First-principles data

[DFT (PBEsol)] WTiAl10 (#149), -3% uniaxial strain along [0001], other dimensions held (remark: doubtful): density of states within about 0.4 eV of the Fermi level = 0.466 states/eV per atom
[PET-MAD-S 1.6 (machine-learned potential)] Li2TaNbO6 (#5): volume = 11.8 Å³/atom
[DFT (PBE)] LiCuIBr (#160): density = 4.217 g/cm³, mean distance to the nearest neighbour = 2.553 Å, lattice constant a = 4.235 Å, lattice constant c = 21.09 Å, mean distance from the I site to its 4 nearest neighbours = 2.677 Å
[SevenNet-0 (machine-learned potential)] Hf2ZrNbN4 (#10), +2.4% biaxial strain in the (001) plane: volume = 11.9 Å³/atom
[WC] Hf5CuSn3 (#193), +2% biaxial strain in the (0001) plane: density of states within about 0.4 eV of the Fermi level = 0.720 states/eV per atom
[DFT (PBEsol)] spinel FeCr2O4, -2% biaxial strain in the (001) plane (remark: doubtful): density of states within about 0.4 eV of the Fermi level = 0.455 states/eV per atom, spin polarisation near the Fermi level = 83.14 %
[MACE-MPA-0 (machine-learned potential)] NiPt3Si4 (#107): shear modulus (Hill average) = 67.83 GPa, Young's modulus (Hill average) = 182.3 GPa, elastic constant C11 = 278.0 GPa, elastic constant C12 = 126.6 GPa, elastic constant C13 = 138.2 GPa, elastic constant C33 = 432.9 GPa
[HSE06 hybrid DFT] spinel MnIn2O4, +1.5% biaxial strain in the (001) plane: computed smallest direct gap = 2.032 eV, largest spin moment on one atom = 4.173 μB
[rVV10] AgInTcCl6 (#146): density of states within about 0.2 eV of the Fermi level = 0.847 states/eV per atom
[DFT (PBEsol)] Ba3HfTi2O9 (#35): shear modulus (Hill average) = 96.09 GPa, Young's modulus (Hill average) = 237.1 GPa
[DFT (PBEsol)] BaCa2S3 (#164): density = 3.435 g/cm³, mean distance to the nearest neighbour = 2.899 Å, lattice constant a = 4.140 Å, lattice constant c = 10.21 Å, mean distance from the Ca site to its 6 nearest neighbours = 2.861 Å
[DFT-LDA] Pd: elastic constant C44 = 80.95 GPa; vs expt.: C44 71.7 GPa (fcc, 298 K)
[DFT (PBEsol)] Co2PtGe (#225) (remark: without LO-TO splitting): highest zone-center phonon frequency = 218 cm-1
[vdW-DF-cx] CdSnHg2Se4 (Pmmm), -4.5% biaxial strain in the (001) plane, other dimensions held: computed band gap = 0.00 eV
[DFT (PBEsol)] Pt2Pd2GeSi3 (#6), -2.4% biaxial strain in the (001) plane: volume = 14.7 Å³/atom
[r2SCAN meta-GGA] B1 CaS: volume = 23.1 Å³/atom; vs expt.: volume 23.03 Å³/atom (diffraction)